compound & space group & system & functional & remark & result & experimental value \\
\hline
Fe$_{12}$LaB$_{6}$ & R$\bar{3}$m & - & DFT (r2SCAN) & - & max. atomic moment 2.57 Bohr magnetons; magnetization 1.48 T; absolute spin polarisation at the Fermi level 33 %; lowest energy among non-FM spin configurations, referenced to FM 81 meV per magnetic atom & ordered moment 0.43 μB (for Fe, neutron diffraction) \\
TaW4Si10 & I4/mmm & - & DFT (r2SCAN) & - & shear modulus 193 GPa; elastic modulus (E) 451 GPa & - \\
RbNaPbO3 & C2/c & - & DFT (r2SCAN) & - & r2SCAN electronic dielectric constant 3.57 & - \\
stannite MnCu$_{2}$GeTe$_{4}$ & - & (110)-oriented surface & DFT (r2SCAN) & may be polar & surface energy γ 0.42 J m-2 & - \\
Mo$_{11}$Ta$_{5}$ & Pm & - & DFT (r2SCAN) & - & incompressibility 252 GPa & - \\
SrBaNBr & R$\bar{3}$m & - & AFQMC on cohesion (against r2SCAN+rVV10) & - & AFQMC correction to E$_{coh}$ -0.21 eV per atom & - \\
Ba$_{2}$H$_{3}$Br & P$\bar{3}$m1 & - & DFT (r2SCAN) & - & volume 21.9 Å³/atom & volume 21.56 Å³/atom (diffraction) \\
KI & Fm-3m & - & r2SCAN+rVV10 & - & shear modulus 7 GPa; elastic modulus (E) 18 GPa & shear modulus 6.21 GPa, Young's modulus 15.34 GPa (NaCl structure, polycrystal, 298 K, Voigt-Reuss-Hill average of single-crystal constants, from single-crystal elastic constants) \\